{"formula": "AcIrH4", "sg": "C2/c", "xc": "r2SCAN", "C44 [GPa]": 30.8, "C55 [GPa]": 16.1, "C66 [GPa]": 35.7, "C15 [GPa]": 11.9, "C25 [GPa]": -15.9, "C35 [GPa]": -4.6}
{"formula": "La2PdPtAu", "sg": "P21/m", "xc": "r2SCAN", "CIE L*": 74, "CIELAB a*": -1, "b* (CIELAB color)": 1, "C*": 2}
{"formula": "RbNp2F11", "sg": "Ibam", "xc": "r2SCAN", "nearest-neighbour bond length d(Np–F) [Å]": 2.04, "nearest-neighbour bond length d(Rb–F) [Å]": 2.82}
{"formula": "GaAl3O6", "sg": "R-3", "xc": "GW (G₀W₀@r2SCAN)", "calculated E_gap [eV]": 8.19, "experiment": "GaAl3O6 (alloy, R-3c): band gap = 7.88 eV (film, XPS energy-loss onset)"}
{"formula": "C14H14CdN4O4", "sg": "Iba2", "xc": "r2SCAN+rVV10", "nearest-neighbour bond length d(N–H) [Å]": 1.01, "nearest-neighbour bond length d(C–H) [Å]": 1.08, "nearest-neighbour bond length d(C–O) [Å]": 1.26, "nearest-neighbour bond length d(C–N) [Å]": 1.34, "nearest-neighbour bond length d(O–N) [Å]": 1.37, "nearest-neighbour spacing d(C–C) [Å]": 1.38}
{"formula": "CoRh2Te4", "sg": "C2/m", "xc": "r2SCAN", "C46 [GPa]": 4.6}
{"formula": "V4MnAl", "sg": "C2/m", "xc": "r2SCAN", "ρλ along the worst axis [×10⁻¹⁶ Ω m²]": 28.3}
{"formula": "Pt2AuZn2", "sg": "P4/mbm", "xc": "r2SCAN", "mean atomic volume [Å3/atom]": 15.5}